Simulation summary

## CaFe2P2 [I4/mmm], no spin
r2SCAN+rVV10 results
volume: 14.2 Å³ per atom
measured: CaFe2P2 (I4/mmm): volume 14.84 Å³/atom (diffraction)

## TmMnGe [P-62m]
r²SCAN results
mean energy of a set of vacancies: 1.31 eV

## GaZnAgSe₃ [Cm]
HSE06+D3 results
volume: 23.4 Å³ per atom

## Ta2Se2S [P21/m]
r²SCAN results
volume: 19.5 Å³ per atom

## SrAu2Ge2 [I4/mmm]
r²SCAN results
volume: 21.4 Å³ per atom
measured: volume 21.05 Å³/atom (diffraction)

## barium digermanate (BaGe₂O₅) [Cmce]
HSEsol results
net magnetic moment: 0.00 μB per atom

## TaMnCa₂O₆ [P2₁/m]
a search for hops corrected in HSE06 (with a learned potential, which alone relaxed some or all structures) results
migration barrier for interstitial H in all three directions, by HSE06: 1.216 eV

## Zr₇RhGe₈O₃₂ [I4̄]
r²SCAN results
formation energy: -2.55 eV per atom